First-principles data

Formula & Space group & System & Theory & Result & experiment \\
\hline
LaPd4Ag & F-43m & - & HSE06 hybrid DFT & wavenumber of the lowest-lying optical phonon at the Brillouin zone centre (negative if imaginary) 56.09 cm-1 & - \\
K$_2$BaTa$_2$O$_7$ & I4/mmm, No. 139 & - & r²SCAN+rVV10 & theoretical band gap 2.56 eV & - \\
NbNi3 & R-3m & - & r2SCAN meta-GGA & volume per atom 12.1 Å^3/atom & NbNi3 (Pmmn): volume 12.32 Å³/atom (diffraction) \\
YIn$_2$AlN$_4$ & I4/mmm, No. 139 & - & PET-MAD-S 1.6 (machine-learned potential) & enthalpy of formation -0.69 eV atom⁻¹ & - \\
LaNaTl$_{2}$F$_{6}$ & I4/m, tetragonal & - & PET-MAD-S 1.6 (machine-learned potential) & enthalpy of formation -3.07 eV atom⁻¹ & - \\
Sr$_4$Hg$_3$Ga & Pmm2, No. 25 & - & HSE06 hybrid DFT & volume per atom 33.5 Å^3/atom & - \\
BaPd$_2$Si$_2$ & P4/nmm, No. 129 & - & MACE-MPA-0 (machine-learned potential) & enthalpy of formation -0.63 eV atom⁻¹ & - \\
SrIr$_2$P$_2$ & I4/mmm, No. 139 & [110] axis strained by +3%, remaining dimensions unchanged & SG4 & density of states N(E) averaged over approximately E$_F$ ± 0.2 eV 0.406 states/eV per atom; E$_{strained}$ − E$_{unstrained}$ 14.93 meV per atom; σ (uniaxial, tension positive) 8.359 GPa & - \\
Cu3HgZn & C2/c & - & BEEF-vdW & theoretical band gap 0.00 eV & - \\
AgTe$_2$O$_5$ & C2/c, No. 15 & - & HSE06+D3(BJ) & theoretical band gap 0.00 eV & - \\
LuSe$_5$ & Cmcm, No. 63 & - & optB88-vdW & density of states N(E) averaged over approximately E$_F$ ± 0.4 eV 0.501 states/eV per atom & - \\
Hg$_6$Cu & R-3m, No. 166 & - & r²SCAN+SOC & theoretical band gap 0.00 eV & - \\
Y$_3$Sc$_3$C$_2$ & C2/m, No. 12 & C2/m chemical order, 61% hetero-pairs & SevenNet-l3i5 (machine-learned potential) & enthalpy of formation -0.36 eV atom⁻¹ & - \\
RbGeCl$_3$ (rubidium germanium trichloride) & Cmcm, No. 63 & - & DFT (PBEsol) & bulk modulus 26 GPa & - \\
D1a WNi$_4$ & - & - & DFT (PBEsol) & volume per atom 11.3 Å^3/atom & volume 11.67 Å³/atom (diffraction) \\
ordered Cd$_{0.25}$Mg$_{0.5}$Zn$_{0.25}$Te & Pmm2, No. 25 & - & DFT (PBEsol) & v$_t$ (polycrystal) 1.738 km/s; Θ$_D$ (elastic) 183.0 K & - \\
ordered ZrPtSn$_{0.25}$Ge$_{0.25}$Si$_{0.5}$ & Pm, No. 6 & under uniaxial strain of -2.4% in the [001] direction & GW (G₀W₀@r²SCAN) & theoretical lowest direct band-gap energy E$_{dir}$ 1.446 eV & - \\
Sc2PSb & P63/mmc & - & SCAN & theoretical band gap 0.00 eV & - \\
Ag$_2$HgSiS$_3$Se & Cm, No. 8 & - & BEEF-vdW & enthalpy of formation -0.32 eV atom⁻¹ & - \\
V$_4$CrS$_4$ & I4/m, No. 87 & - & r2SCAN meta-GGA & a 8.840 Å; lattice parameter c 3.184 Å; mass density 5.125 g/cm^3; average nearest-neighbor distance 2.327 Å & - \\
Co$_8$PtIr & P3m1, No. 156 & - & SevenNet-0 (machine-learned potential) & volume per atom 12.0 Å^3/atom & - \\
LiScPdGe & P-43m & - & DFT (PBEsol) & volume per atom 16.0 Å^3/atom & - \\
Li$_2$MgSiS$_4$ & I-4, No. 82 & biaxial ε$_∥$ = +2%, (001) plane & DFT (PBEsol) & harmonic mean of the directional hole effective masses 1.205 m0; E$_{strained}$ − E$_{unstrained}$ 1.557 meV per atom; mean in-plane normal stress in the tension-positive convention 0.645 GPa & - \\
ordered Mg$_{0.5}$Zn$_{0.5}$SiO$_3$ & P3m1, No. 156 & - & MACE-MPA-0 (machine-learned potential) & volume per atom 9.8 Å^3/atom & - \\